{"formula": "Rb3SbS4", "sg": "Cmc21, no. 36", "xc": "r2SCAN meta-GGA", "atomic volume [Å³/atom]": 33.1, "experimental value": "Rb3SbS4 (Pnma): volume = 32.73 Å³/atom (diffraction)"}
{"formula": "LiPtGe", "sg": "Pnma", "case": "no spin", "xc": "r2SCAN meta-GGA", "atomic volume [Å³/atom]": 16.2}
{"formula": "Na2Co3S6", "sg": "P-31m", "xc": "r2SCAN meta-GGA", "atomic volume [Å³/atom]": 17.3}
{"formula": "LuB3O6", "sg": "R3, no. 146", "xc": "r2SCAN meta-GGA", "atomic volume [Å³/atom]": 7.9}
{"formula": "FeKSi2O6", "sg": "Fdd2, no. 43", "xc": "DFT (PBE)", "atomic volume [Å³/atom]": 16.5}
{"formula": "Fe4Na3O8", "sg": "C2/m, no. 12", "xc": "r2SCAN meta-GGA", "atomic volume [Å³/atom]": 11.1}
{"formula": "Ba2Ni5As7", "sg": "P-4m2", "xc": "r2SCAN meta-GGA", "atomic volume [Å³/atom]": 20.3}
{"formula": "CrInO3", "sg": "R3c, no. 161", "xc": "r2SCAN+U+rVV10", "atomic volume [Å³/atom]": 10.9}
{"formula": "TiCCl6F2", "sg": "P-1, no. 2", "xc": "r2SCAN+rVV10", "atomic volume [Å³/atom]": 22.9}
{"formula": "YKRb2Br6", "sg": "P21/c, no. 14", "xc": "r2SCAN+rVV10", "atomic volume [Å³/atom]": 34.9}
{"formula": "YLiSe2", "sg": "P63mc, no. 186", "xc": "r2SCAN+rVV10", "atomic volume [Å³/atom]": 25.0}
{"formula": "NbOBr3", "sg": "C2", "case": "no spin", "xc": "vdW-DF3-opt2", "atomic volume [Å³/atom]": 28.1}